When Sb1 Sc3 Te3 (space group P21/m) is calculated with hybrid DFT (HSE06), the theoretical smallest valence-to-conduction band separation at the same k-point is 0.31 eV.
As measured, BaZrN2 (P4/nmm) has a smallest direct gap of 1.99 eV (298 K, diffuse reflectance). We ran hybrid DFT (HSE06) on BaZrN2 (space group P4/nmm) and found that its theoretical smallest valence-to-conduction band separation at the same k-point is 2.07 eV.
When potassium zinc pyrophosphate (K2ZnP2O7) (space group P42/mnm) is calculated with r²SCAN+rVV10, the E_f is -2.42 eV atom⁻¹.
We ran DFT (PBE) on B4 Ir4 Pr1 (space group P42/n) (remark: 4f moments left out) and found that its magnetic moment per atom is 0.00 μB/atom.
We ran DFT (r2SCAN) on La3Mn4Al4 (space group I4/mmm) and found that its largest local moment is 3.91 μB, its magnetization is 0.00 T, its abs((N_↑ − N_↓)/(N_↑ + N_↓)) at EF is 0.0 % and its energy gain of the FM state over the most stable alternative spin configuration is -113 meV per magnetic atom.
We ran DFT (r2SCAN) on W4CoB (space group I422) and found that its E_f is -0.03 eV atom⁻¹.
We ran DFT (r2SCAN) on Mn3 Se4 Tl2 (space group P42/mcm) and found that its magnetic moment per atom is 0.00 μB/atom.
When Ag1 C6 Li1 Mg2 (space group P-1) is calculated with hybrid DFT (HSE06), the theoretical electronic band gap is 3.89 eV.